* ScLiZr2O6 (space group I-42m): PBEsol E_form -3.10 eV atom⁻¹
* cubic BiLi3, (001) plane strained biaxially by +1.2%: PBEsol ρ_calc 5.149 g/cm^3, mean nearest-neighbour (NN) spacing 2.888 angstrom, minimum distance from Li to its nearest neighbors 2.888 angstrom, longest Li–neighbour distance in the first coordination sphere 2.888 angstrom, strain perpendicular to the (001) plane -1.335 % [expt.: unstrained BiLi3 (Fm-3m): density = 5.03 g/cm³ (X-ray density)]
* PbBr2 (space group P42/mnm), (001) plane strained biaxially by +0.5%: HSE06@PBE calculated energy gap 3.12 eV [expt.: unstrained PbBr2 (Pnma): band gap = 4.1 eV (8 K, two-photon excitation spectroscopy)]
* Ge2Sc2S5 (space group P-3m1): HSE06 calculated minimum direct band gap 1.370 eV
* YInAlN3 (space group P-3m1), P-3m1 order with 0% unlike pairs: PBEsol (remark: doubtful: it includes the strain energy of another functional's geometry) energy relative to the P3m1 ordering -5.277 meV per atom
* AlGa7As6Sb2 (space group Pm): PBEsol ρ_calc 5.182 g/cm^3, mean nearest-neighbour (NN) spacing 2.476 angstrom, cell parameter a 9.747 angstrom, b-axis lattice constant 4.079 angstrom, unit cell dimension c 9.750 angstrom, β (conventional cell) 92.86 degrees
* CoGe2 (space group P-3m1): PET-OMat-S (machine-learned potential) average volume per atom 15.0 Å^3/atom
* ferroelectric LiTaO3 (space group R3c): GW (G0W0 from PBE) calculated minimum direct band gap 5.301 eV [expt.: smallest direct gap = 4.9 eV (298 K)]
* V4TiSi3 (space group I4/mcm), (001) plane strained biaxially by +3%: r2SCAN (remark: doubtful: the average over energy may be far from the value at the Fermi level itself, and can even change the other way) density of electronic states g(E) within roughly 0.4 eV on either side of the Fermi level 0.739 states/eV per atom
* Hg2Cd2S3Se (space group P3m1): HSE06 calculated energy gap 0.64 eV
* rock salt CaS (space group Fm-3m): PBEsol calculated energy gap 2.25 eV [expt.: band gap = 4.52 eV (cubic, single crystal, indirect, optical absorption)]
* BAs (space group P63/mmc), ε_[11-20] = +3%, uniaxial: rev-vdW-DF2 (remark: doubtful) unit cell dimension c 7.421 angstrom